DFT results

| Crystal | Space group | System | Method | Remark | Result | experiment |
|---|---|---|---|---|---|---|
| ordered Sn₀.₄Si₀.₆ | No. 12 | shear strain of +2.4% between the [001] and [010] directions | HSE06@PBE | - | calculated smallest direct gap 0.796 eV | - |
| ordered ZnS₀.₆Te₀.₄ | No. 160 | - | Stillinger-Weber (force field) | without LO-TO splitting | highest zone-center phonon frequency 442 cm⁻¹ | - |
| Pd₃Sn | No. 187 | - | DFT-LDA | - | calculated band gap 0.00 eV | - |
| CuGeVO4 | Cmcm | - | PBE+U | - | formation energy -1.87 eV per atom | - |
| CuMnV₂S₇ | No. 5 | - | PET-OMat-S (machine-learned potential) | - | lowest optical phonon at the zone centre (negative if imaginary) 51.76 cm⁻¹ | - |
| PdS (palladium sulfide) | No. 225 | - | DFT-LDA | - | density of states within about 0.2 eV of the Fermi level 0.571 states/eV per atom; mean Fermi velocity 8.871 10⁵ m/s | - |
| ordered MgS₀.₄Se₀.₄Te₀.₂ | No. 119 | - | optB88-vdW | - | hole mass (harmonic mean over directions) 0.699 m_e; shear modulus (Hill average) 15.49 GPa; Young's modulus (Hill average) 41.74 GPa; elastic constant C11 74.36 GPa; elastic constant C12 26.96 GPa | - |
| Ge3C | P3m1 | -0.8% biaxial strain in the (0001) plane | GFN1-xTB (tight binding) | - | density of states within about 0.2 eV of the Fermi level 0.132 states/eV per atom; energy relative to the unstrained cell 1.320 meV/atom; mean in-plane stress, positive in tension -1.480 GPa | - |
| Al₂Pb | No. 164 | - | PET-MAD-S 1.6 (machine-learned potential) | - | elastic constant C11 65.12 GPa; elastic constant C12 44.65 GPa; elastic constant C13 42.68 GPa; elastic constant C33 77.08 GPa; elastic constant C44 0.84 GPa | - |
| InBAsSb | No. 160 | - | revPBE | - | formation energy 0.19 eV per atom | - |
| Hf₃Ti₂Ga₃ | No. 193 | under biaxial strain of +2.4% in the (0001) plane | DFT-LDA | - | energy relative to the unstrained cell 14.67 meV/atom; mean in-plane stress, positive in tension 5.849 GPa | - |
| TiVO4 | I-4m2 | -1% biaxial strain in the (110) plane | MACE-MPA-0 (machine-learned potential) | - | volume 11.5 Å³ per atom | - |
| ordered Ta₃.₅Nb₀.₅CN | No. 6 | under biaxial strain of -2.4% in the (010) plane | r2SCAN+SOC | - | calculated band gap 0.00 eV | - |
| KInP₂S₇ | No. 5 | - | HSE06@PBE | - | calculated smallest direct gap 3.123 eV | - |
| AgCu2Al | F-43m | - | r2SCAN meta-GGA | - | density of states within about 0.2 eV of the Fermi level 0.251 states/eV per atom; mean Fermi velocity 12.99 10⁵ m/s | - |
| CaF2 | Fm-3m | -3% biaxial strain in the (001) plane, other dimensions held | GW (G₀W₀@LDA) | - | calculated band gap 11.33 eV | unstrained CaF2 (Fm-3m): band gap 11.8 eV |
| Li₂CuTeS₃I | No. 8 | under biaxial strain of -1% in the (010) plane | GGA-PBE | - | lattice constant a 8.698 Å; lattice constant b 7.659 Å; density 3.724 g/cm³; mean distance to the nearest neighbour 2.412 Å; shortest distance from Li to its first shell of neighbours 2.477 Å; longest distance from Li to its first shell of neighbours 2.662 Å | - |
| Pb₂SnS₃ | No. 164 | - | PET-OMat-S (machine-learned potential) | - | formation energy -0.51 eV per atom | - |
| 19H-silicon carbide | No. 156 | under biaxial strain of +1.5% in the (112̄0) plane | GGA-PBEsol | - | calculated smallest direct gap 2.896 eV | unstrained SiC (3C, F-43m): smallest direct gap 6.0 eV (298 K) |
| NiZnTi2O6 | R3 | - | r2SCAN0 | - | net magnetic moment 0.20 μB per atom | - |
| In₃Al₄P₃As₄ | No. 160 | - | PET-OMat-S (machine-learned potential) | - | volume 24.7 Å³ per atom | - |
| ordered Hg₀.₅Zn₀.₅S | No. 156 | shear strain of +6.75% between the [11̄00] and [112̄0] directions | GGA-PBEsol | - | energy relative to the unstrained cell 6.388 meV/atom; shear stress 1.356 GPa | - |
| LiCaP | No. 189 | - | AM05 | - | bulk modulus 52 GPa | - |
| In2SeS | - | sheet, -1.5% biaxial strain in its plane | HSE06@PBE | doubtful | electron affinity 3.94 eV | - |